| crystal | space group | system | method | remark | result | experimental value |
|---|---|---|---|---|---|---|
| RbCuZrSe₃ | Cmcm, No. 63 | - | r²SCAN | - | a 3.915 angstrom; cell length b 15.358 angstrom; cell parameter along the c axis 10.233 angstrom | a = 3.895 Å (single crystal, 293 K, single-crystal X-ray diffraction, on the paper's own axes) |
| MgO | Fm-3m | - | rVV10 | - | a 4.254 angstrom | a = 4.213 Å (face-centred cubic) |
| A15 trichromium silicide | - | - | DFT-LDA | - | spin contribution to the Cr magnetic moment 0.00 μ_B | - |
| Cs₂CuNbSe₄ | Fddd, No. 70 | - | vdW-DF-cx | - | a 5.761 angstrom; cell length b 14.359 angstrom; cell parameter along the c axis 25.139 angstrom | a = 5.804, b = 14.486, c = 25.418 Å (293 K, X-ray diffraction, on the paper's own axes) |
| rock-salt vanadium monoxide | Fm3̄m, No. 225 | - | LAK | - | average volume per atom 10.2 A^3/atom | volume = 8.57 Å³/atom (diffraction) |
| BaHgSe2 | Pmc21 | on the r2SCAN+rVV10 structure | B3LYP | - | computed smallest valence-to-conduction band separation at the same k-point 1.93 eV | band gap = 1.56 eV (optical diffuse reflectance spectroscopy) |
| Fe₂MnGa | Fm3̄m, No. 225 | - | B3LYP | in its own antiferromagnetic order | total magnetic moment per atom 0.00 μ_B/atom | - |
| cubic magnesium germanide | - | - | PBE0 | - | a 6.377 angstrom | a = 6.379 Å (CaF2 type, powder X-ray diffraction) |
| rock-salt europium telluride | - | - | DFT-LDA | the same as without the splitting, since it is a metal in LDA | frequency of the highest optical mode at Γ with LO–TO splitting 131 cm-1 | EuTe (phase not stated): zone-centre LO phonon = 145 cm⁻¹ (1.8 K, resonant Raman scattering) |
| C15 TaV₂ | Fd3̄m, No. 227 | - | revPBE | - | a 7.166 angstrom | a = 7.16 Å (diffraction) |
| trigonal magnesium bismuthide | - | - | rev-vdW-DF2 | - | a 4.679 angstrom; cell parameter along the c axis 7.428 angstrom | a = 4.666, c = 7.401 Å (D5_2 (La2O3 type)) |
| L12 Mn3Ir | Pm-3m | - | B3LYP | - | E_f -0.40 eV/atom | - |